When the LaPt2Zn4(100) surface [P42/mnm] (film 11.3 angstroms in thickness) is calculated with r²SCAN (remark: doubtful), the density of states within about 0.2 eV of the Fermi level is 0.555 states/eV per atom.
We ran GAM on a substitutional Pt impurity at the Rh site (Pt_Rh) in NbRhSi [Pnma] (substituted fraction x = 1/8) (remark: doubtful: it includes the strain energy of another functional's geometry) and found that its substitution energy is 0.29 eV.
We ran SG4 on a neutral Ta vacancy (next to 2 Ir and 6 Mo) in Ta4Mo3Ir [Pmmm] (32-atom cell, from the pure elements) (remark: doubtful: it includes the strain energy of another functional's geometry) and found that its defect formation energy is 4.76 eV.
We ran r²SCAN on a (11-20) film of MnCuGa (about 8 Å thick, with Li for the outermost Cu) and found that its work function is 3.91 eV.
We ran r²SCAN+SOC on a substitutional Se impurity at the S site (Se_S) (next to 5 Cd and 1 Sn) in Cd3SnS4 [P4/mmm] (substituted fraction x = 1/16) (remark: doubtful: it includes the strain energy of another functional's geometry) and found that its substitution energy is 0.15 eV.
In experiments on Ba2YTaO6 (Fm-3m), the band gap is 4.6 eV (powder, diffuse reflectance). We ran DD-r²SCANH on tetragonal barium yttrium tantalate and found that its calculated band gap is 5.88 eV.
When the Mg2Pd3Sn2(11-20) surface [R3m] (film 4.5 angstroms in thickness) is calculated with r²SCAN, the surface energy is 0.98 J/m2.
When Y substituting for Zr in ZrTe2 [P63mc] (25% Y) is calculated with rSCAN, the density of states within about 0.4 eV of the Fermi level is 0.323 states/eV per atom.